LDA predicts that tetragonal Hf2Au (space group I4/mmm) (remark: doubtful: it includes the strain energy of another functional's geometry) has a formation energy from the elements of -0.43 eV per atom.
PBE predicts that trigonal Mg3ZrSn2O9 (space group P-3m1) has a D_calc of 4.368 g cm⁻³, an average distance from each atom to its closest neighbor of 2.069 Å, a lattice constant a of 5.760 Å, a unit-cell parameter c of 7.217 Å and an average Mg-site bond length (12 nearest neighbors) of 2.819 Å.
HSE06 predicts that Mn2AsCl (space group P-6m2) has a computed band gap of 1.52 eV.
r²SCAN predicts that tetragonal Ba2ZrSnO6 (space group P4/mmm) has an average volume per atom of 14.5 Å3/atom.
PBE predicts that LiIn (space group Pm-3m) (on the lattice of RhIn) has a single-crystal elastic constant C44 of 53.71 GPa, a Poisson's ratio (Voigt–Reuss–Hill average) of 0.278, a polycrystalline longitudinal sound velocity of 4.173 km s⁻¹, a transverse sound velocity vt of the polycrystalline aggregate of 2.314 km s⁻¹ and a θD from elastic constants of 298.5 K.
PBE predicts that trigonal PtHf4C4Sn (space group P3m1) (remark: doubtful: it includes the strain energy of another functional's geometry) has a formation energy from the elements of -0.19 eV per atom.
revTPSS predicts that HfVO4 (space group P-4m2) has a largest single-site spin moment (m_max) of 1.033 μB.
r2SCAN+rVV10 gives orthorhombic HfTi3CN (space group Amm2) (-3% uniaxial strain along [100]) a DOS within ~0.2 eV of EF of 0.498 states/eV per atom.
PBE predicts that MgZn2O3 (space group Cmc21) (+1% biaxial strain in the (010) plane) has a lattice constant a of 3.332 Å, a b of 16.87 Å, a unit-cell parameter c of 5.311 Å, a D_calc of 4.517 g cm⁻³, an average distance from each atom to its closest neighbor of 1.999 Å and a distance from oxygen to the closest atom in its first coordination shell of 1.988 Å.
PBEsol predicts that orthorhombic SnGeO4 (space group Cmmm) (+5.4% shear strain between [001] and [010]) has a computed min. direct gap of 0.920 eV.
PET-OMat-S (machine-learned potential) predicts that tetragonal CrTiCN (space group P4/mmm) (remark: not the ground state) has an average volume per atom of 9.5 Å3/atom.
LDA gives hexagonal ReWS2Se2 (space group P-6m2) (+2% uniaxial strain along [1-100]) a density of states at the Fermi energy of 0.442 states/eV per atom.
Experimentally, YSe (Fm-3m) has a = 5.701 Å (powder X-ray diffraction). PBEsol predicts that rock-salt YSe (space group Fm-3m) has a lattice constant a of 5.692 Å, a D_calc of 6.047 g cm⁻³, an average distance from each atom to its closest neighbor of 2.846 Å, a distance from yttrium to the closest atom in its first coordination shell of 2.846 Å and a longest Y bond length in the first coordination shell of 2.846 Å.
PBE+D3(BJ) predicts that trigonal ZrTiS4 (space group P-3m1) (-1.2% biaxial strain in the (0001) plane) (remark: without LO-TO splitting) has a highest-frequency Γ mode without LO–TO splitting of 378 cm^-1.
r²SCAN predicts that trigonal Ga4PAs2Sb (space group P3m1) has a single-crystal elastic constant C44 of 35.65 GPa, a Poisson's ratio (Voigt–Reuss–Hill average) of 0.239, an empirical Vickers hardness estimate of 6.491 GPa, a polycrystalline longitudinal sound velocity of 4.944 km s⁻¹, a transverse sound velocity vt of the polycrystalline aggregate of 2.897 km s⁻¹ and a θD from elastic constants of 333.6 K.
PET-MAD-S 1.6 (machine-learned potential) predicts that trigonal Al3GaN4 (space group P3m1) has an average volume per atom of 10.7 Å3/atom.
LDA predicts that monoclinic SnMoSe4 (space group P2/m) has a formation energy from the elements of -0.35 eV per atom.
PBE predicts that antiperovskite Ca3SnO (space group Pm-3m) (+2.25% uniaxial strain along [001], other dimensions held) has a frequency of the lowest Γ-point optical mode (negative values denote imaginary frequencies) of 93.40 cm^-1.
PBEsol predicts that orthorhombic MoAg (space group Cmmm) has an average volume per atom of 15.8 Å3/atom.
PET-OMat-S+D3(BJ) (machine-learned potential) gives monoclinic PbCd3Se4 (space group Cm) (+2.4% biaxial strain in the (100) plane, other dimensions held) an E(ε) − E(0) of 7.727 meV/atom and an average in-plane stress (tensile positive) of 1.662 GPa.
HSE06@PBE gives hexagonal InGaS2 (space group P6_3mc) (on the lattice of InGaSe2) a computed band gap of 1.16 eV.
PET-OMat-S+D3(BJ) (machine-learned potential) gives ZrTiCo2Sb2 (space group P-4m2) an incompressibility of 147 GPa.
Experiment gives CoCl2 (R-3m) a formation enthalpy of -313 kJ/mol (298 K, assessed thermochemical data). PET-OMat-S (machine-learned potential) gives monoclinic CoCl2 (space group C2/m) (remark: not the ground state; doubtful: it includes the strain energy of another functional's geometry) a formation energy from the elements of -0.74 eV per atom.
LDA predicts that B2 YRh (space group Pm-3m) (at 4 GPa) (remark: doubtful) has a DOS within ~0.2 eV of EF of 0.508 states/eV per atom and a mean magnitude of the group velocity on the Fermi surface of 4.925 10⁵ m/s.
PBE predicts that monoclinic Au5Cu3Sn8 (space group P2/m) has a computed band gap of 0.00 eV.
PBEsol gives cubic HfNiSi (space group F-43m) an average volume per atom of 15.7 Å3/atom.
Measurements on unstrained ZnS (F-43m) find a volume of 19.78 Å³/atom (diffraction). PET-OMat-S (machine-learned potential) predicts that zinc-blende ZnS (space group F-43m) (-2.4% biaxial strain in the (001) plane) has an average volume per atom of 19.8 Å3/atom.
As measured, unstrained BN (β, F-43m) has a band gap of 6.27 eV (indirect). LDA predicts that zinc-blende BN (+2% biaxial strain in the (001) plane, other dimensions held) has a computed band gap of 4.01 eV.
PET-MAD-S 1.6 (machine-learned potential) gives orthorhombic FeNiB2 (space group Pmc2_1) an average volume per atom of 7.8 Å3/atom.
As measured, Fe (γ (fcc)) has an ordered moment of 0.7 μB (for Fe, precipitates in fcc copper, 1.5-4.6 K, neutron diffraction). r²SCAN predicts that tetragonal Fe (space group I4/mmm) has a DOS within ~0.4 eV of EF of 1.142 states/eV per atom and a largest single-site spin moment (m_max) of 2.301 μB.
When MgTiO3 (R-3) at ambient pressure is measured, the band gap is 3.7 eV (298 K). PBE0 gives geikielite (MgTiO3) (at 6 GPa) a computed min. direct gap of 6.114 eV.
PBE gives cubic NiWMoAl (space group F-43m) an average volume per atom of 14.5 Å3/atom.